Calculated properties

According to TASK, the (10-10) surface of Hf3 In3 Pd2 in P-62m (6.4 Å film) has an electronic density of states near the Fermi level (within about 0.2 eV) of 0.669 states/eV per atom. At the r2SCAN level, substitutional zinc on the boron site in Li2BF5 in Fddd, no. 70 (1 in every 4 substituted) shows a total spin magnetic moment of the cell of 1 μ_B and a largest local magnetic moment (spin contribution) of 0.209 μ_B. At the HSE06 level, Au1 Pt1 Sc1 in I4mm shows a formation energy of -1.0 eV/atom. At the revPBE0 level, the neutral point defect V_Si in Ca3 O1 Si1 in Pm-3m (40-atom cell) (remark: doubtful: the moment doesn't fit the electron count, so bands are partly filled on this k-mesh) shows a theoretical widest DOS gap near the Fermi level E_F of 0.507 eV, a theoretical energy separation between the highest filled and lowest empty states of 0.000 eV, a total spin magnetic moment of the cell of 1.5 μ_B and a largest local magnetic moment (spin contribution) of 0.024 μ_B. In experiments on undoped Ca3 O1 Si1 (Pnma), the band gap is 0.87 eV (powder, diffuse reflectance).